Calculations on cubic Ag1 Ir1 Sc2 (Fm3̄m) (at the lattice parameters of Sc₂IrCu) with v2-sregTM yield a density of states within about 0.2 eV of the Fermi level of 0.556 states/eV per atom and a mean Fermi velocity of 4.800 10⁵ m/s.

Calculations on orthorhombic Mo2 Ni9 Ti1 (Fmmm) with r2SCAN yield a lowest optical phonon at the zone centre (negative if imaginary) of 96.40 cm⁻¹.

With r2SCAN, we obtain for monoclinic As2 Bi6 La3 Sb1 (C2/m) (biaxially strained by +1% in the (010) plane) a lattice constant a of 12.71 Å, a lattice constant b of 6.581 Å, a lattice constant c of 8.577 Å, a density of 9.071 g/cm³, a mean distance to the nearest neighbour of 3.252 Å and a shortest distance from As to its first shell of neighbours of 3.193 Å.

Calculations on tetragonal Cl4 Cs2 Sr1 (I4/mmm) with PBEsol+D3 yield a bulk modulus of 22 GPa.

In experiments on Ba1 O6 Sb2 (P-31m), the volume is 15.59 Å³/atom (294 K, diffraction). With MACE-MPA-0+D3(BJ) (machine-learned potential), we obtain for monoclinic Ba1 O6 Sb2 (C2/m) a volume of 16.4 Å³/atom.

Calculations on ScSnTe (P4/nmm) with PET-OMat-S (machine-learned potential) yield a shear modulus (Hill average) of 31.93 GPa, a Young's modulus (Hill average) of 80.41 GPa, an elastic constant C11 of 103.4 GPa, an elastic constant C12 of 45.82 GPa, an elastic constant C13 of 30.02 GPa and an elastic constant C33 of 87.21 GPa.

Calculations on MgScCu3Ag (R3m) with HSE12s yield a volume of 16.2 Å³/atom.

With LDA, we obtain for orthorhombic ordered In₀.₂₅Al₀.₇₅N (Amm2) a volume of 11.4 Å³/atom.